First-principles data

compound & space group & system & functional & remark & result & measured \\
\hline
Hf$_{2}$TiPt$_{9}$ intermetallic & P$\bar{3}$m1, trigonal & (0001) in-plane biaxial strain of -0.75% & HSE & - & calculated band gap E$_{g}$ 0.00 eV & - \\
HfZr$_{2}$N$_{3}$ (hafnium zirconium nitride) & P$\bar{6}$m2, hexagonal & - & DFT-LDA & - & N(E) within ~0.4 eV of E$_{F}$ 0.257 states/eV per atom & - \\
NbRhCo$_{2}$Ni$_{2}$ intermetallic & Imm2, orthorhombic & - & HISS & - & calculated band gap E$_{g}$ 0.00 eV & - \\
Cd$_{2}$Zn$_{3}$Al intermetallic & R$\bar{3}$m, rhombohedral & in the Mg$_{2}$Zn$_{3}$Al lattice & HSE & - & calculated band gap E$_{g}$ 0.00 eV & - \\
NaLi$_{5}$O$_{6}$ (sodium lithium oxide) & Cm, monoclinic & - & RPA@r2SCAN & - & energy of mixing ΔE$_{mix}$ (reference states: LiO and NaO, both in space group C2/m) 18.61 meV atom⁻¹ & - \\
Al$_{5}$N$_{2}$P$_{2}$Sb & R3m, rhombohedral & +1.5% strain applied along the [11$\bar{2}$0] axis & r²SCAN & - & softest optical mode frequency at q = 0 (negative if unstable) 51.89 cm^-1 & - \\
AlAsO$_{4}$ & I4$_{1}$/amd, tetragonal & - & r2SCAN+D3(BJ) & - & maximum zone-centre vibrational frequency of the computational cell 963.5 cm^-1 & - \\
RbSbO2 & C2/c & on the lattice of CsSbO2 & revPBE0 & - & calculated minimum direct band gap 4.082 eV & - \\
CsRb$_{2}$InCl$_{6}$ (cesium rubidium indium chloride) & R3, rhombohedral & - & B3PW91 & - & calculated band gap E$_{g}$ 5.50 eV & - \\
Y4RuCo & I422 & - & HSE03 & - & softest optical mode frequency at q = 0 (negative if unstable) 60.51 cm^-1 & - \\
TiMoCu intermetallic & P4/nmm, tetragonal & - & AM05 & - & N(E) within ~0.2 eV of E$_{F}$ 0.541 states/eV per atom & - \\
In5ScN6 & P31m & - & GGA-PBEsol & - & second-order elastic constant C$_{33}$ 206.0 GPa; second-order elastic constant C$_{44}$ 47.24 GPa; Poisson's ratio (Voigt–Reuss–Hill average) 0.337; polycrystalline P-wave velocity 5.670 km s⁻¹; polycrystalline transverse sound velocity 2.811 km s⁻¹; elastic Debye temperature θ$_{D}$ 378.8 K & - \\
BrCl & Cmcm, orthorhombic & (100) in-plane biaxial strain of +1% & r2SCAN+D3(BJ) & doubtful: it relaxed to a cell whose proportions differ from the given one's by over 8% & strain energy E$_{s}$ 0.545 meV atom⁻¹; half-trace of the in-plane stress tensor (compression negative) 0.296 GPa & - \\
Sr$_{2}$NBr & R3m, rhombohedral & in the Ca$_{2}$NBr lattice & RS-DDH & - & calculated minimum direct band gap 3.148 eV & - \\
AuAg$_{4}$ intermetallic & I4/m, tetragonal & - & EAM (force field) & - & mean atomic volume 16.9 Å³/atom & - \\
LaY$_{3}$Fe$_{4}$C$_{4}$ (lanthanum yttrium iron carbide) & I4mm, tetragonal & - & r²SCAN & - & calculated band gap E$_{g}$ 0.00 eV & - \\
BaWN$_{3}$ (barium tungsten nitride) & C2/m, monoclinic & - & r²SCAN & - & calculated band gap E$_{g}$ 1.41 eV & - \\
ZnTe (zinc telluride) & P6$_{4}$22, hexagonal & (11$\bar{2}$0) in-plane biaxial strain of +1.2% & HSE & - & unit cell dimension a 4.343 angstrom; lattice constant c 9.847 angstrom; volumetric mass density 6.041 g/cm³; mean nearest-neighbour (NN) spacing 2.708 angstrom; shortest Te–X distance (X in the first shell) 2.703 angstrom; d$_{max}$ from Te to its first coordination shell 2.720 angstrom & unstrained ZnTe (F-43m): density 5.64 g/cm³ (300 K) \\
Ru$_{2}$CuPtO$_{8}$ (ruthenium copper platinum oxide) & Immm, orthorhombic & (100) in-plane biaxial strain of -0.5% & PET-OMat-S (machine-learned potential) & without LO-TO splitting & highest-frequency Γ mode without LO–TO splitting 711 cm^-1 & - \\
YAu intermetallic & Cmcm, orthorhombic & - & DFT-LDA & - & N(E) within ~0.2 eV of E$_{F}$ 0.671 states/eV per atom; avg. Fermi velocity v$_{F}$ 3.920 10⁵ m/s & - \\
M-TaYO$_{4}$ & - & - & HSE06+BSE & - & ground-state direct-exciton binding energy 0.895 eV; photon energy of the first optically allowed exciton resonance 5.295 eV; BSE refractive index at 589 nm 2.170 & - \\
PbCd$_{2}$Se$_{3}$ (lead cadmium selenide) & Imm2, orthorhombic & in the PbCd$_{2}$S$_{3}$ lattice & DD-RSH-CAM & - & calculated band gap E$_{g}$ 2.05 eV & - \\
Ga$_{2}$ZnSeSTe$_{2}$ & P1, triclinic & - & r²SCAN & - & calculated band gap E$_{g}$ 1.74 eV & - \\
Zr$_{2}$RuIn intermetallic & P4/mmm, tetragonal & - & HSE & - & mean atomic volume 19.8 Å³/atom & - \\
CsAgPtF$_{6}$ (cesium silver platinum fluoride) & P312, trigonal & - & DFT-LDA & - & mean atomic volume 19.2 Å³/atom & - \\
TaMo8 & I4/mmm & at 1.5 GPa & r²SCAN & - & N(E) within ~0.2 eV of E$_{F}$ 0.482 states/eV per atom & - \\
ordered Hf$_{0.5}$Ti$_{0.5}$S$_{2}$ & P$\bar{3}$m1, trigonal & (0001) in-plane biaxial strain of +1.2% & r2SCAN+D3(BJ) & - & mean atomic volume 21.0 Å³/atom & - \\
HfAg2Zn & Fm-3m & - & r²SCAN & - & N(E) within ~0.2 eV of E$_{F}$ 0.344 states/eV per atom; avg. Fermi velocity v$_{F}$ 6.523 10⁵ m/s; isotropically averaged Drude plasma energy 4.865 eV; direction-averaged ρλ 14.40 10⁻¹⁶ Ω m² & - \\
SnCs$_{2}$Cl$_{4}$Br$_{2}$ & I4/mmm, tetragonal & - & PET-MAD-S 1.6 (machine-learned potential) & - & mean atomic volume 33.4 Å³/atom & - \\
NiPdGaAl intermetallic & F$\bar{4}$3m, cubic & - & HSE12s & - & calculated band gap E$_{g}$ 0.00 eV & - \\
Bi$_{2}$Sn$_{2}$STe$_{4}$ & R3m, rhombohedral & - & rVV10 & - & mean atomic volume 34.1 Å³/atom & - \\
Ti$_{2}$S (titanium sulfide) & P6$_{3}$/mmc, hexagonal & - & optB86b-vdW & - & mean atomic volume 15.8 Å³/atom & Ti2S (Pnnm): volume 14.72 Å³/atom (diffraction) \\